{"formula": "Pa3NiAs6", "sg": "P4/nmm, no. 129", "xc": "r²SCAN", "net spin moment [μB per atom]": 0.00}
{"formula": "TiAgAu2Sn2", "sg": "I-42d", "xc": "r²SCAN", "mean atomic volume [Å^3/atom]": 21.6}
{"formula": "Ag2NiO2", "sg": "P-3m1", "xc": "PBEsol", "heat of formation [eV atom⁻¹]": -0.51}
{"formula": "LiAl3O2N2", "sg": "P-3m1, no. 164", "xc": "r²SCAN", "heat of formation [eV atom⁻¹]": -2.15}
{"formula": "Mg3Be2Te5", "sg": "Cmc21", "case": "gap: HSE06, wavelength: 589, thickness: 500", "xc": "an independent-particle absorption spectrum with spin-orbit coupling (PBE, with HSE06's shift)", "computed SOC-included offset of the absorption edge above E_g [eV]": 0.17, "variation of the optical absorption onset with polarisation (SOC included) [eV]": 0.02, "absorption coefficient at 589 nm with SOC [per μm]": 0.00, "maximum theoretical photovoltaic efficiency of a 500 nm thick absorber layer including spin-orbit coupling [%]": 1.9, "n(589 nm) with SOC": 2.64, "SOC-included refractive-index anisotropy Δn at 589 nm": 0.021}
{"formula": "Li2Ta3Os2Al", "sg": "I-42d, no. 122", "case": "treated as non-magnetic", "xc": "PBE", "crystallographic density D_x [g/cc]": 12.99, "cohesive energy E_c [eV atom⁻¹]": 6.24, "Fermi-level density of states [per eV per atom]": 0.21}
{"formula": "Mn2O3", "sg": "P21/c", "expt.": "Mn2O3 (Pbca): ordered moment 4.2 μB (for Mn, 2 K, neutron powder diffraction)", "xc": "r²SCAN", "largest site-resolved magnetic moment [μB]": 3.20, "μ_0M_s [T]": 0.00, "energy gain of the FM state over the most stable alternative spin configuration [meV per magnetic atom]": -28}
{"formula": "Mn5S8", "sg": "P-3m1, no. 164", "xc": "r²SCAN", "mean atomic volume [Å^3/atom]": 18.9}